First-principles data

Calculations on NaLiNb2O6 in R3 with PBE0@PBE yield a calculated band gap of 5.76 eV.

With PBEsol, we obtain for ordered Cd0.5Zn0.5Se in P3m1 (-2% axial strain in the [1-100] direction) an energy relative to the unstrained cell of 1.797 meV/atom and a uniaxial stress, positive in tension of -1.056 GPa.

Calculations on CuWO4 in P-1 (+3% (010) biaxial strain) with PBE yield a lattice constant a of 4.998 Å, a lattice constant b of 4.862 Å, a lattice constant c of 6.236 Å, a density of 6.971 g/cm³, a mean distance to the nearest neighbour of 1.874 Å and a shortest distance from Cu to its first shell of neighbours of 1.921 Å. As measured, CuWO4 (P-1) has a = 4.71, b = 5.845, c = 4.888 Å (on the paper's own axes). As measured, unstrained CuWO4 (P-1) has a density of 7.5 g/cm³ (298 K).

With revTPSS, we obtain for NbO2 in I41/a (remark: doubtful: it includes the strain energy of another functional's geometry) an energy relative to the C2/m structure of -39.92 meV/atom.

With PBE, we obtain for Sr2BiTaO6 in P4/mmm (at a pressure of 12 GPa) a lattice constant a of 4.164 Å, a lattice constant c of 8.318 Å, a density of 7.612 g/cm³, a mean distance to the nearest neighbour of 2.199 Å, a shortest distance from Bi to its first shell of neighbours of 2.082 Å and a longest distance from Bi to its first shell of neighbours of 2.250 Å.

With PBEsol, we obtain for ordered Ga0.5Al0.5P in Cm (+0.8% (001) biaxial strain) an energy relative to the unstrained cell of 1.180 meV/atom and a mean in-plane stress, positive in tension of 1.224 GPa.

Calculations on HfSnSi2O8 in I-4m2 (-2.4% biaxial strain in the (001) plane) with PBE yield a lattice constant a of 6.450 Å, a lattice constant c of 6.157 Å, a density of 6.242 g/cm³, a mean distance to the nearest neighbour of 1.708 Å, a shortest distance from Si to its first shell of neighbours of 1.632 Å and a longest distance from Si to its first shell of neighbours of 1.640 Å.

Calculations on S in P3121 with LDA yield an elastic constant C33 of 136.3 GPa, an elastic constant C44 of 23.98 GPa and a Poisson's ratio (Hill average) of 0.286. As measured, S (amorphous, glassy) has a Poisson's ratio of 0.379 (273 K).